Calculated properties

Within HSE06, MgBeF4 (I41/a) is found to have a volume of 9 Å³ per atom.

Within r²SCAN, orthorhombic KTa$_{2}$Mo$_{2}$Si$_{8}$N$_{16}$ (Cmcm) is found to have a volume of 12 Å³ per atom.

hexagonal YSF was studied in r²SCAN, where its volume equals 20 Å³ per atom. In experiments on it, the volume is 19.88 Å³/atom (diffraction).

Ag7(SeO3)4 (P1) was studied in r²SCAN, where its volume equals 15 Å³ per atom.

Within r2SCAN+rVV10, C17H23 (P-3) is found to have a volume of 8 Å³ per atom.

orthorhombic Cs$_{2}$Cu$_{2}$SnS$_{4}$ (Ibam) was studied in r2SCAN+rVV10, where its volume equals 25 Å³ per atom.

orthorhombic Ag$_{2}$Nb$_{3}$AsS$_{6}$ (Amm2) was studied in r²SCAN, where its volume equals 19 Å³ per atom.

Within r²SCAN, orthorhombic CuAu (Pmma) is found to have a volume of 15 Å³ per atom. In experiments on CuAu (P4/mmm), the volume is 14.39 Å³/atom (diffraction).

Within HSE06, alpha-MgH$_{2}$ (P4$_{2}$/mnm) is found to have a volume of 10 Å³ per atom. Measurements on it find a volume of 10.27 Å³/atom (diffraction).

Within r²SCAN, trigonal Zn$_{6}$Ga$_{10}$Ge$_{9}$N$_{26}$ (P3) is found to have a volume of 12 Å³ per atom.

hexagonal Sr$_{3}$Nb$_{7}$O$_{14}$ (P$\bar{6}$) (no spin) was studied in r²SCAN, where its volume equals 14 Å³ per atom.

Within r2SCAN+rVV10, Tl3BiI6 (P21/c) is found to have a volume of 40 Å³ per atom.

Within r2SCAN+rVV10, orthorhombic NaGeSi$_{2}$As$_{3}$ (Pnma) is found to have a volume of 26 Å³ per atom.

Within r2SCAN+rVV10, tetragonal BiAlSnO$_{6}$ (P4$_{2}$nm) is found to have a volume of 11 Å³ per atom.

Within r2SCAN+rVV10, tetragonal LiIn$_{2}$GaAs$_{2}$Te$_{2}$ (P$\bar{4}$m2) is found to have a volume of 29 Å³ per atom.

Within r²SCAN, orthorhombic Co$_{2}$RhPt (Cmcm) is found to have a volume of 13 Å³ per atom.

hexagonal BiSc$_{8}$Te$_{7}$ (P$\bar{6}$m2) (no spin) was studied in r2SCAN+rVV10, where its volume equals 26 Å³ per atom.

rhombohedral Al$_{3}$MoO$_{6}$ (R$\bar{3}$) was studied in r2SCAN+U, where its volume equals 9 Å³ per atom.

hexagonal ScNb$_{4}$Se$_{8}$ (P6$_{3}$/mmc) was studied in r2SCAN+rVV10, where its volume equals 22 Å³ per atom.

monoclinic Al$_{9}$O(TeO$_{6}$)$_{4}$(OH) (Cm) was studied in r²SCAN, where its volume equals 9 Å³ per atom.

tetragonal Zr$_{5}$CuHg$_{4}$ (P4/m) (no spin) was studied in r²SCAN, where its volume equals 20 Å³ per atom.

monoclinic Cs$_{3}$LiAgCuTeS$_{2}$ (P2$_{1}$/m) was studied in HSE06+D3, where its volume equals 27 Å³ per atom.

Within r²SCAN, orthorhombic Ti$_{3}$IrO (Pnma) is found to have a volume of 14 Å³ per atom.

Within r²SCAN, Zr3InN (Pm-3m) is found to have a volume of 18 Å³ per atom.

rhombohedral Ba$_{3}$PbSn$_{4}$O$_{12}$ (R3m) was studied in r²SCAN, where its volume equals 14 Å³ per atom.

Mg12Pt11Zn4 (R-3m) (no spin) was studied in r²SCAN, where its volume equals 16 Å³ per atom.

orthorhombic K$_{5}$BaPd$_{9}$Se$_{12}$ (Fmm2) was studied in r²SCAN, where its volume equals 26 Å³ per atom.

Within r²SCAN, monoclinic MnN (Cm) is found to have a volume of 9 Å³ per atom.

Within r²SCAN, tetragonal LaYRu$_{4}$Si$_{4}$ (P4/nmm) is found to have a volume of 17 Å³ per atom.

Th5Ge3 (P63/mcm) was studied in r²SCAN, where its volume equals 28 Å³ per atom.

Within r²SCAN, Sc8RuPd5CuAu (P4/nmm) is found to have a volume of 18 Å³ per atom.

Within r²SCAN, tetragonal Rb$_{2}$La$_{4}$O$_{4}$Te$_{3}$ (I4/mmm) is found to have a volume of 26 Å³ per atom.